Computed values

compound, space group, system, lab value, theory, remark, result
GaBSb₂, #160, "germanium-on-antimony substitution (next to 1 B and 3 Ga), 7.14% Ge", -, r²SCAN, -, electronic density of states near the Fermi level (within about 0.4 eV) 0.101 states/eV per atom
HfSn₃O₈, #21, "neutral missing tin atom (site 2 of 2), 36-atom cell", -, r²SCAN, -, calculated largest energy gap near the Fermi level 1.928 eV; calculated occupied-unoccupied gap 0.660 eV
PtGe₂(010) surface, #58, 15.5 Å film, -, LDA, -, work function Φ 4.8 eV
MgZn₂SeTe₂(100) surface, #44, 8.5 Å film, -, PBEsol, -, E_vac − E_CBM 3.5 eV
InGaS2, P63mc, "sheet, 1 layer", -, PBE+D3, doubtful, E_vac − E_CBM 4.5 eV
cubic SrTiO₃, -, "vanadium-on-titanium substitution, 1 in 8", -, PBEsol, doubtful, substitutional energy 2.2 eV
orthorhombic CsPbBr₃(010) surface, -, 4.5 Å film, -, PBEsol, -, E_vac − E_CBM 2.5 eV
AgHF₂, #166, "sulfur-on-fluorine substitution, 1 in 16", -, r²SCAN, -, calculated largest energy gap near the Fermi level 1.563 eV; calculated occupied-unoccupied gap 0.000 eV
Ba2YNbO6, Fm-3m, -, "band gap = 3.8 eV (powder, diffuse reflectance)", PBE, -, calculated direct band gap 3.018 eV
PdPtTe₂(11-20) surface, #160, 8.0 Å film, -, PBEsol, -, work function Φ 4.9 eV
InGaAsSb(11-20) surface, #156, 6.4 Å film, -, LDA, -, calculated direct band gap 0.755 eV
BaScO₂I(100) surface, #63, 9.1 Å film, -, PBEsol, -, calculated band gap 0.3 eV